Calculated properties

| Compound | Space group | Case | observed | Theory | Remark | Result |
|---|---|---|---|---|---|---|
| MnVF6 | R-3 | - | - | DFT-HSE06 | - | largest spin moment on one atom 4.585 μB |
| iron diboride | P6/mmm | lattice fixed to that of MoB2 | - | OFR2 | - | density of states within about 0.2 eV of the Fermi level 0.499 states/eV per atom; mean Fermi velocity 3.552 10⁵ m/s; spin polarisation near the Fermi level -15.90 %; largest spin moment on one atom 2.900 μB |
| CsTlBr2 | R-3m | - | - | DFT-PBEsol | doubtful | hole mass (harmonic mean over directions) 1.264 m_e |
| Mg3PtZn2 | P4/mmm | - | - | MACE-MPA-0 (machine-learned potential) | - | volume 17.1 Å³/atom |
| Ti5S4 | I4/m | - | - | r²SCAN+rVV10 | - | volume 16.3 Å³/atom |
| K2AcScSe4 | P2/m | lattice fixed to that of K2AcYSe4 | - | r²SCAN+SOC | - | theoretical band gap 2.00 eV |
| LaHfIr2 | P4/mmm | - | - | SG4 | - | lowest optical phonon at the zone centre (negative if imaginary) 73.74 cm⁻¹ |
| Cs2RbRhCl6 | Fm-3m | - | - | DFT-HSE06 | - | theoretical band gap 3.51 eV |
| Ag2CdSiS3Se | Cm | - | - | DFT-HSE06 | - | theoretical smallest direct gap 2.003 eV |
| Mg3Cd3Se5Te | P3m1 | - | - | vdW-DF2 | - | formation energy -0.98 eV/atom |
| KCdP | P63/mmc | - | - | vdW-DF | - | formation energy -0.47 eV/atom |
| CoPdP | P4/nmm | - | - | SevenNet-0 (machine-learned potential) | - | volume 12.7 Å³/atom |
| Ag2Zn5Al | I4/mmm | - | - | DFT-r2SCAN | - | lattice constant a 5.544 Å; lattice constant c 7.862 Å; density 7.827 g/cm³; mean distance to the nearest neighbour 2.772 Å |
| Y2ScInN4 | I4/mmm | at 9 GPa | - | DFT (LDA) | - | theoretical smallest direct gap 0.700 eV |
| Y2AuCu | P4/mmm | - | - | DFT-r2SCAN | - | formation energy -0.59 eV/atom |
| Ge5Si3 | P-43m | - | - | GFN1-xTB (tight binding) | - | lowest optical phonon at the zone centre (negative if imaginary) 69.84 cm⁻¹ |
| Co2FeGa | P4/mmm | - | Co2FeGa (Fm-3m): formation enthalpy -103 kJ/mol (give or take 0.027, at 298 K, by direct synthesis calorimetry) | BLYP | - | formation energy -0.10 eV/atom |
| SrPdBr6 | R-3 | - | - | N12 | - | hole mass (harmonic mean over directions) 4.316 m_e |
| Hg2ZnSeTe2 | Imm2 | at 1.5 GPa | - | Stillinger-Weber (force field) | without LO-TO splitting | highest zone-center phonon frequency 301 cm-1 |
| GaInAsSb | P3m1 | - | - | DFT-PBEsol | - | formation energy -0.14 eV/atom |
| Ba4Hf3O10 | I4/mmm | strained +0.75% in shear between [100] and [001] | - | DFT-HSE06 | - | theoretical band gap 5.18 eV |
| Mo2Si3C5 | R3m | uniaxially strained by -1% along [0001] | - | DFT-r2SCAN | - | volume 11.3 Å³/atom |
| La3AlO | P4/mmm | - | - | SCAN+rVV10 | - | volume 24.6 Å³/atom |
| CsCdTlF4 | I4mm | lattice fixed to that of CsMgTlF4 | - | DFT-PBEsol | without LO-TO splitting | highest zone-center phonon frequency 606 cm-1 |